DFT results

spinel MgRh2O4 / DFT-PBE / density 6.09 g/cm³ / energy above competing phases 23 meV/atom / cohesive energy 4.89 eV/atom
RaCd2I4F2 (space group R-3m, rhombohedral) / hybrid DFT (HSE06) / theoretical band gap 3.4 eV
La2RuVO6 (space group P2_1/c, monoclinic) / r2SCAN+U / density 7.08 g/cm³ / energy above competing phases 107 meV/atom
YbHgF4 (space group I4_1/amd, tetragonal) / DFT-PBE / density 8.15 g/cm³ / energy above competing phases 103 meV/atom / cohesive energy 3.78 eV/atom / states at Fermi level 1.18 per eV per atom
Ta2O5 (space group Pmmm) / DFT (r2SCAN) / density 7.50 g/cm³ / energy above competing phases 114 meV/atom / cohesive energy 7.28 eV/atom; vs experiment: Ta2O5 (phase not stated): cohesive energy = 7.16 eV per atom (atomization enthalpy at 298 K, from measured heats, thermochemical cycle); Ta2O5 (rhombic): density = 8.2 g/cm³
EuGa (space group C2/m, monoclinic) / DFT-PBE / volume 26 Å³/atom; vs experiment: EuGa (P-1): volume = 27.53 Å³/atom (diffraction)
ZnNiCo3O8 (space group R3m, rhombohedral) / r2SCAN+U / energy of formation -1.1 eV/atom
Na2Al2Ti3O9 (space group P-3m1) / hybrid DFT (HSE06) / theoretical least direct gap 0.98 eV
BaNiO2 (space group Cmcm, orthorhombic) / r2SCAN+U / net moment 0.0 μB/atom
Ba2InPuO6 (space group Fm-3m, cubic) / DFT (r2SCAN) / volume 16 Å³/atom
A-site-ordered perovskite AgCu3V4O12 / DFT-PBE / energy of formation -1.6 eV/atom
RuVF8 (space group P2/c, monoclinic) / r2SCAN+U / theoretical least direct gap 0.26 eV
LaNiPt4 (space group P-6m2, hexagonal) / DFT (r2SCAN) / bulk modulus 188 GPa / shear modulus 70 GPa / Young's modulus 188 GPa
CaGaN (space group P4/nmm, tetragonal) / DFT (r2SCAN) / net moment 0.0 μB/atom
VSi2O6 (space group P-1, triclinic) / r2SCAN+rVV10 / volume 12 Å³/atom
NbGeSb (space group P4/nmm) / r2SCAN+rVV10 / energy of formation -0.4 eV/atom
CsPdBr3 (space group Pm-3m) / r2SCAN+rVV10 / net moment 0.0 μB/atom
NaCl (space group Pm-3m, cubic) / DFT (r2SCAN) / energy of formation -1.7 eV/atom; vs experiment: NaCl (phase not stated): formation enthalpy = -411 kJ/mol (standard enthalpy)
Be2AsI (space group Pmmn, orthorhombic) / r2SCAN+rVV10 / density 4.25 g/cm³ / cohesive energy 3.37 eV/atom
BaMgCo2O6 (space group P-1) / DFT (r2SCAN) / volume 13 Å³/atom
K2SeBr2Cl4 (space group I4/m, tetragonal) / HSEsol / net moment 0.0 μB/atom
EuOs2 (space group Fd-3m, cubic) / DFT (r2SCAN) / density 15.97 g/cm³ / energy above competing phases 54 meV/atom / cohesive energy 6.09 eV/atom / states at Fermi level 0.63 per eV per atom
SrB2O3F2 (space group P2_12_12_1, orthorhombic) / G0W0 from r2SCAN, before the exciton / theoretical band gap by G0W0, before the exciton 10.86 eV
AcCuS2 (space group Cmc21) / hybrid DFT (HSE06) / theoretical least direct gap 1.01 eV